DFT results

Task: estimate the LDA (VWN) result for WTiSiC3 (space group P3m1).
Answer: DOS near EF (about ±0.2 eV) 0.386 states/eV per atom

Q: What does PET-OMat-S (machine-learned potential) give for the Yb-In compound YbIn (space group Pm-3m)?
A: The average volume per atom is 25.6 Å3/atom.
Experimentally, it has a volume of 28.05 Å³/atom (diffraction).

Task: estimate the PET-OMat-S (machine-learned potential) result for the platinum palladium silicide PtPdSi (space group Amm2) (uniaxial strain ∥ [100]: +1.5%).
Answer: ΔE vs. the undeformed cell 0.963 meV/atom and longitudinal stress in uniaxial tension (+) or compression (−) 1.454 GPa

Q: What does MACE-MPA-0 (machine-learned potential) give for TiSiC2 (space group P63mc) (-1.5% uniaxial strain along [11-20])?
A: The ΔE vs. the undeformed cell is 1.532 meV/atom and the longitudinal stress in uniaxial tension (+) or compression (−) is -2.839 GPa.